Simulation summary

HSE12 run on scheelite WCaO4, Y_Ca defect, 25% Y doping finished: calculated widest gap near the Fermi level = 4.298 eV, calculated gap between filled and empty levels = 0.355 eV, net spin moment of the cell = 1 μB, largest spin moment on one atom = 0.699 μB
HSE06 run on SnGe2Si4 (Cm) finished: calculated widest gap near the Fermi level = 0.664 eV, calculated gap between filled and empty levels = 0.664 eV
r2SCANh run on zinc-blende HgSe (F-43m), S substituting for Se, 1 in 27 finished: calculated widest gap near the Fermi level = 0.263 eV, calculated gap between filled and empty levels = 0.263 eV; vs experimental value: undoped HgSe (F-43m): band gap = 0.0 eV (zero-gap material)
HSEsol run on LuLi2KSb2 (P-3m1) finished: calculated widest gap near the Fermi level = 1.133 eV, calculated gap between filled and empty levels = 1.133 eV
vdW-DF run on Ga2In2P3As (Cm), Al_In defect (next to 4 P), substituted fraction x = 1/8 finished: calculated widest gap near the Fermi level = 0.695 eV, calculated gap between filled and empty levels = 0.695 eV
HSE06 run on MgCu2SiS4 (Pmn21), Mo substituting for Si, 1 in 4 finished: calculated widest gap near the Fermi level = 1.869 eV, calculated gap between filled and empty levels = 1.869 eV, net spin moment of the cell = 2 μB; vs experimental value: undoped MgCu2SiS4 (orthorhombic, Pmn21): band gap = 3.2 eV
GFN1-xTB (tight binding) run on MoSSe (Pmma), V_Se⁰ defect, 24-atom supercell (remark: doubtful: it relaxed to a cell whose proportions differ from the given one's by over 8%) finished: calculated widest gap near the Fermi level = 0.375 eV, calculated gap between filled and empty levels = 0.375 eV; vs experimental value: MoSSe (P3m1): band gap = 1.96 eV (film, 1 layer, 13 K, scanning tunnelling spectroscopy)
HSE06 run on AlIn3Sc2N6 (P31m), As_N defect (next to 3 In and 1 Sc), substituted fraction x = 1/18 finished: calculated widest gap near the Fermi level = 1.831 eV, calculated gap between filled and empty levels = 1.831 eV
DD-RSH-CAM run on AlLa3O6 (Cmc21), Se_O defect (site 3 of 4), substituted fraction x = 1/24 finished: calculated widest gap near the Fermi level = 6.148 eV, calculated gap between filled and empty levels = 6.148 eV
HSE06 run on Hg2AgBSe4 (I-4) finished: calculated widest gap near the Fermi level = 0.633 eV, calculated gap between filled and empty levels = 0.633 eV
r2SCAN run on Pb6S5Te (P-3m1), V_S⁰ defect (site 3 of 3), 36-atom supercell finished: calculated widest gap near the Fermi level = 0.440 eV, calculated gap between filled and empty levels = 0.351 eV
HSE06 run on Ga8P7As (P1) finished: calculated widest gap near the Fermi level = 2.188 eV, calculated gap between filled and empty levels = 2.188 eV